compound; space group; system; theory; remark; result; lab value
ZnSe (zinc(II) selenide); P4/nmm; -; HSE06+D3(BJ); -; calculated smallest direct gap 2.602 eV; ZnSe (F-43m): band gap = 2.8 eV (bulk)
Mo₂CoNiP₂; P-62m; -; GGA-PBE; -; "lattice constant a 5.808 Å; lattice constant c 7.562 Å; density 8.376 g/cm³; mean distance to the nearest neighbour 2.284 Å; shortest distance from Ni to its first shell of neighbours 2.212 Å; longest distance from Ni to its first shell of neighbours 2.821 Å"; -
B2 TiCu; -; on the lattice of TiRu; r2SCAN+rVV10; -; net magnetic moment 0.5 μB per atom; -
ilmenite cadmium metastannate; -; +3% uniaxial strain along [0001], other dimensions held; LDA; -; "energy relative to the unstrained cell 5.845 meV/atom; uniaxial stress, positive in tension 5.316 GPa"; -
ZrNbCN; P4/mmm; -1.5% uniaxial strain along [001], other dimensions held; WC; -; "density of states within about 0.2 eV of the Fermi level 0.355 states/eV per atom; mean Fermi velocity 7.915 10⁵ m/s; energy relative to the unstrained cell 6.117 meV/atom; uniaxial stress, positive in tension -11.23 GPa"; -
ZrSi5N8; Pm; on the lattice of GeSi5N8; HSE06@PBE; -; calculated smallest direct gap 4.443 eV; -
Ta₂O₅ (tantalum(V) oxide); I4/mmm; -; GGA-PBE; -; volume 19 Å³ per atom; Ta2O5 (Pmmm): volume = 12.73 Å³/atom (diffraction)
InGaPAs; Pmm2; -; AM05; without LO-TO splitting; highest zone-center phonon frequency 322 cm⁻¹; -
HfWN₂; P-6; -; TPSS; -; calculated band gap 0.0 eV; -
ZrCo₆Ge₆; P6/mmm; +3% biaxial strain in the (0001) plane; r²SCAN; -; density of states within about 0.4 eV of the Fermi level 0.643 states/eV per atom; -
Ru₃Ir₂Co; P-3m1; +1.5% uniaxial strain along [0001], other dimensions held; r²SCAN; -; net magnetic moment 0.4 μB per atom; -
PdAgCu₂; P4/mmm; on the lattice of AuAgCu2; GGA-PBEsol; -; "mean distance to the nearest neighbour 2.673 Å; mean distance from the Pd site to its 12 nearest neighbours 2.718 Å"; -